formula; symmetry; case; functional; result; experiment
Br₂FLa; P6₃/mmc; -; DFT (LDA); calculated direct gap Eg,dir 3.497 eV; -
AgI; P-3m1; -; DFT (LDA); calculated direct gap Eg,dir 1.329 eV; AgI (wurtzite, P63mc): band gap 2.8 eV (300 K)
Al₃As₃In₂P₂; R3m; biaxial ε∥ = +1%, (0001) plane; r²SCAN+D4; calculated direct gap Eg,dir 1.850 eV; -
ordered W₀.₅Mo₀.₅O₂; R3m; -; GW (G0W0 from HSE06); calculated direct gap Eg,dir 2.344 eV; -
Ga₃O₇P; R3m; constrained to the Al₃PO₇ lattice; DFT-PBEsol; calculated direct gap Eg,dir 4.281 eV; -
CdHg3Te4; I-42m; at 3 GPa; r²SCANh; calculated direct gap Eg,dir 0.500 eV; -
AcGaF6; R-3m; at 8 GPa; DFT-HSE06; calculated direct gap Eg,dir 9.041 eV; -
BaBiNa; F-43m; -; vdW-DF-C09; calculated direct gap Eg,dir 1.231 eV; -
LaLuO3; Pnma; -1% biaxial strain in the (001) plane; ωB97X; calculated direct gap Eg,dir 11.42 eV; LaLuO3 (Pnma): optical gap 5.6 eV (at an unstated temperature, on a single crystal)
S₃SeTeZn₅; R3m; biaxial ε∥ = +3%, (10-10) plane; DFT-HSE06; "calculated direct gap Eg,dir 0.741 eV; strain energy Es 14.43 meV/atom; average in-plane stress (σxx + σyy)/2 (tensile > 0) 3.361 GPa"; -
AsAuSr₂; R3m; -; evGW0@r²SCAN; calculated direct gap Eg,dir 0.976 eV; -
Al2CO; R-3m; -; M06; calculated direct gap Eg,dir 2.679 eV; -
AsGaO₄; Cmmm; constrained to the AlAsO₄ lattice; BLYP; calculated direct gap Eg,dir 1.695 eV; -
KBiS2; R3m; at 3 GPa; DFT-HSE06; calculated direct gap Eg,dir 2.380 eV; KBiS2 (alloy, Fm-3m) at ambient pressure: band gap 1.23 eV (diffuse reflectance)
orthorhombic GeTe; -; biaxial ε∥ = +2%, (001) plane; r²SCAN+rVV10; calculated direct gap Eg,dir 0.614 eV; -
Rb2K3AuO2Te; Pmm2; -; DFT (LDA); calculated direct gap Eg,dir 1.389 eV; -
MgO₂Sr; P4/nmm; constrained to the BaMgO₂ lattice; GW (G0W0 from r²SCAN); calculated direct gap Eg,dir 4.934 eV; -
InRbSe; Cmcm; -; DFT-HSE06; calculated direct gap Eg,dir 0.327 eV; -
BaH₅La; C2/c; -; DD-r²SCANH+SOC; calculated direct gap Eg,dir 3.951 eV; -
Hg₂Se₄TeZn₃; R3m; at 2 GPa; DFT-HSE06; calculated direct gap Eg,dir 0.716 eV; -
AgAuS; P2₁/m; +2% (100) biaxial strain, out-of-plane dimension fixed; rVV10; calculated direct gap Eg,dir 0.668 eV; -
ordered Sc₀.₅In₀.₅N; R-3m; biaxial ε∥ = +2.4%, (0001) plane; optB86b-vdW; calculated direct gap Eg,dir 2.044 eV; -
CaO₂Zn; Cmcm; -; DFT-HSE06; calculated direct gap Eg,dir 3.841 eV; -
AlAsInP; P-4m2; constrained to the InAlPSb lattice; SG4; calculated direct gap Eg,dir 0.397 eV; -
ordered In₀.₂₅Al₀.₇₅N; P3m1; uniaxially strained by +1% along [0001]; DFT-HSE06; calculated direct gap Eg,dir 2.480 eV; -
YIn2GaN4; P-42m; on the lattice of YScIn2N4; TM; calculated direct gap Eg,dir 0.728 eV; -
Al₃As₃GaSb; P3m1; -; DFT-HSE06; calculated direct gap Eg,dir 0.739 eV; -
As₂Ga₂In₃P₃; R3m; -; DFT-HSE06; "calculated direct gap Eg,dir 0.753 eV; directional harmonic mean hole mass ⟨1/mh*⟩⁻¹ 0.155 m_0"; -
ordered Cd₀.₄Hg₀.₆Te; R3m; -; PBE0+SOC; calculated direct gap Eg,dir 0.609 eV; -
chalcopyrite N₂SiZn; -; biaxial ε∥ = +1.2%, (001) plane; rSCAN; calculated direct gap Eg,dir 3.868 eV; -
rock-salt BaO; Fm-3m; at 1 GPa; DFT-r2SCAN; calculated direct gap Eg,dir 2.327 eV; BaO (NaCl type, Fm-3m) at ambient pressure: smallest direct gap 3.98 eV (single crystal, 2 K, direct gap at X point)
Na2InGaSe4; I-4; at 1.5 GPa; PBE0-1/3; calculated direct gap Eg,dir 3.864 eV; -